Ce1 K2 O8 P2 (space group I41/amd) / PBE / volume: 16.5 Å³/atom [experiment: volume = 15.86 Å³/atom (diffraction)]
Rb3Sb2Br9 (space group P-3m1) / revPBE / lattice constant a: 8.314 Å / lattice constant c: 10.187 Å [experiment: a = 7.939, c = 9.718 Å (diffraction)]
Sc5 Sn3 (space group P63/mcm) / vdW-DF3-opt2 / volume: 22.9 Å³/atom [experiment: volume = 22.85 Å³/atom (diffraction)]
europium hexaboride (space group Pm-3m) / AM05 / formation energy: -0.47 eV/atom
alamosite (lead metasilicate) / PBE / volume: 15.7 Å³/atom [experiment: volume = 14.93 Å³/atom (diffraction)]
Nb5Ge3 (space group I4/mcm) / AM05 / volume: 16.2 Å³/atom
PrAlO3 (space group R-3c) / PBE / lattice constant a: 5.403 Å / lattice constant c: 13.087 Å [experiment: a = 5.35, c = 13.047 Å (diffraction)]
scheelite strontium tungstate (space group I41/a) / r²SCAN0 (remark: without LO-TO splitting) / highest zone-center phonon: 975 cm-1 [experiment: highest zone-centre phonon = 921 cm⁻¹ (room-temperature Raman scattering)]
rock-salt magnesium sulfide / OFR2 / isotropic shear modulus: 57.9 GPa / isotropic Young's modulus: 141 GPa / isotropic Poisson's ratio: 0.216 / elastic constant C11: 160 GPa / elastic constant C12: 43.6 GPa / elastic constant C13: 43.6 GPa
rock-salt CoO (space group Fm-3m) / MS2 (remark: the mean of the levels into which its lower symmetry splits it) / TO phonon at Γ: 339 cm⁻¹ [experiment: zone-centre TO phonon = 349 cm⁻¹ (infrared)]
1T-titanium ditelluride / vdW-DF-cx / magnetic moment: 0.00 μB/atom
I6 Te1 Tl2 (space group P21/c), at the r2SCAN+rVV10 geometry / B3LYP (remark: it relaxed far from the starting structure) / calculated band gap: 2.45 eV [experiment: optical gap = 1.47 eV (optical)]
Ag2 K1 S3 Sb1 (space group P-1) / PBE / volume: 26.0 Å³/atom [experiment: volume = 24.70 Å³/atom (293 K, diffraction)]
MAX-phase Ti2GeC, based on the r2SCAN crystal structure / RPA / bulk modulus: 165 GPa [experiment: bulk modulus = 211 GPa (298 K, compression)]
fluorite thoria / HSE06+D3 / formation energy: -4.09 eV/atom [experiment: formation enthalpy = -1226.4 kJ/mol (fluorite, 298 K, combustion calorimetry)]
zinc-blende ZnS / r2SCAN / volume: 19.6 Å³/atom [experiment: volume = 19.84 Å³/atom (diffraction)]
ZnS2 (space group Pa-3), on the r2SCAN structure / HSE06 with spin-orbit coupling / calculated band gap: 2.50 eV [experiment: band gap = 2.7 eV]
Cd1 Eu1 Ge1 S4 (space group Ama2) / rev-vdW-DF2 / volume: 23.5 Å³/atom
thallium(I) sulfide (space group R3) / rev-vdW-DF2 / formation energy: -0.36 eV/atom [experiment: Tl2S (R-3): formation enthalpy = -97.1 kJ/mol, or -0.335 eV/atom (298 K)]
lithium hydroxide (space group P4/nmm) / r²SCAN+D3 / formation energy: -1.67 eV/atom [experiment: formation enthalpy = -487.23 kJ/mol, or -1.6833 eV/atom (298 K)]
titanium tin carbide MAX phase / PBE+D3 / lattice constant a: 3.134 Å / lattice constant c: 13.628 Å [experiment: a = 3.164, c = 13.69 Å (211 MAX phase, hexagonal, powder, 300 K, synchrotron XRD)]
ZrSe3 (space group P21/m) / r2SCAN / static dielectric constant: 11.8
BaGa4Se7 (space group Pc) / rev-vdW-DF2 / formation energy: -0.87 eV/atom
Fe1 O4 V2 (space group Fd-3m) / PBE+U / calculated least direct gap: 1.43 eV
Pb3 Sc5 (space group P63/mcm) / revTPSS / magnetic moment: 0.00 μB/atom
rock-salt CaSe (space group Fm-3m) / HSE06 / electronic permittivity: 4.96 [experiment: electronic permittivity = 5.1 (rock-salt)]
Al2 Fe3 Si4 (space group Cmcm) / r2SCAN / lattice constant a: 3.623 Å / lattice constant b: 12.115 Å / lattice constant c: 9.970 Å [experiment: a = 3.669, b = 12.385, c = 10.147 Å (293 K, diffraction, on the paper's own axes)]
CsSnI3 (space group Pnma) / r²SCAN+D3 (remark: it relaxed far from the starting structure) / lattice constant a: 8.826 Å / lattice constant b: 12.352 Å / lattice constant c: 8.452 Å [experiment: a = 10.35, b = 4.763, c = 17.684 Å (300 K, diffraction, on the paper's own axes)]
La1 Ni1 (space group Cmcm) / r²SCAN+rVV10 / formation energy: -0.25 eV/atom [experiment: formation enthalpy = -49.6 kJ/mol (CrB type)]
Cs2TeI6 (space group Fm-3m) / vdW-DF3-opt2 / lattice constant a: 11.620 Å [experiment: a = 11.72 Å (cubic)]
cyanospinel potassium zinc cyanide / r²SCANh / formation energy: -0.20 eV/atom [experiment: formation enthalpy = -100 kJ/mol (298 K)]
Cu3CdTi4O12 (space group Im-3) / r²SCAN+U / spin moment of Cu: 0.69 μB